1. B8F32Mg3Mn in #12: r²SCAN+rVV10 volumetric mass density 2.79 g cm⁻³, cohesive energy (E_coh) 5.24 eV/atom
2. InLaLi2Se4 in #121: DFT (r2SCAN) volumetric mass density 5.01 g cm⁻³, signed distance to the hull of all other phases (positive above) 61 meV per atom, cohesive energy (E_coh) 3.92 eV/atom
3. BiC2InZr3(0001) surface in #156: DFT (r2SCAN) specific surface energy 0.2 J m⁻²
4. LiO2Ta in #187: DFT (r2SCAN) average volume per atom 10 Å³ per atom
5. orthorhombic Ca2Sn: DFT (r2SCAN) compression modulus 33 GPa
6. Ca2PbO4 in Pbam: DFT (r2SCAN) formation energy from the elements -2.4 eV/atom
7. B2NiO6Ti in #148, neutral missing O atom (v_O): r²SCAN+U change in net magnetic moment per vacancy 0.00 Bohr magnetons
8. Ba2O8Sn3 in #12, neutral missing O atom (v_O), O-rich: DFT (r2SCAN) E_f 4.1 eV
9. AgCuZnGeO4 in I-4: r²SCAN+rVV10 formation energy from the elements -1.2 eV/atom
10. Co2Nb2Sn in #127: DFT (r2SCAN) shear modulus G 69 GPa, tensile modulus 184 GPa
11. CN3U4 in #166: DFT (r2SCAN) average volume per atom 15 Å³ per atom
12. N3O10V in #14: r²SCAN+rVV10 compression modulus 14 GPa
13. CuN2O6 in #88: r²SCAN+U+rVV10 volumetric mass density 2.61 g cm⁻³, signed distance to the hull of all other phases (positive above) 18 meV per atom
14. TlMoO3 in Pm-3m, (211) surface: r²SCAN+rVV10 specific surface energy 0.9 J m⁻²
15. Ni8Cr2O11 in P-1: a search for hops corrected in HSE06 (with a learned potential, which alone relaxed some or all structures) lowest barrier to long-range interstitial Cu migration with the HSE06 hybrid functional 2.11 eV
16. Mg11As4Se5 in I-4m2: r²SCANh net magnetic moment μ 0.0 μB per atom
17. Al4C4Hf in #156: DFT (r2SCAN) compression modulus 181 GPa
18. CrCs2F6In in #225: DFT (r2SCAN) Wulff-averaged surface energy 0.19 J m⁻², percentage area of the main crystallographic form in the equilibrium habit 99 %, Wulff shape flatness 1, elongation of the Wulff polyhedron 1, E_form (5 nm NP) -2.847 eV/atom
19. K6MnSe4 in #186: r²SCAN+rVV10 calculated E_g 1.8 eV
20. CoPd5Ti2 in #47: DFT (r2SCAN) formation energy from the elements -0.5 eV/atom
21. Ca16CuO48Ti15 in #2: r²SCANh formation energy from the elements -3.3 eV/atom
22. Ag2AlTi in #99: DFT (r2SCAN) average volume per atom 17 Å³ per atom
23. wurtzite CdO: DFT (r2SCAN) volumetric mass density 6.56 g cm⁻³, cohesive energy (E_coh) 3.13 eV/atom [measured: CdO (cubic, Fm-3m): density 8150 kg/m³ (298 K); CdO (rocksalt, Fm-3m): cohesive energy 3.2 eV per atom]
24. Ag2O7W2 in #227: a learned potential, on a structure that the potential relaxed and DFT didn't equilibrium volume V_0 from ML force field relaxation only (no DFT relaxation) 12.34 Å³ per atom, formation energy from a machine-learning potential on its own relaxed structure without DFT relaxation -1.493 eV/atom, energy relative to competing phases from a machine-learning potential, on a geometry optimized with the potential but not with DFT 184 meV per atom [measured: Ag2O7W2 (P-1): volume 13.88 Å³/atom (diffraction)]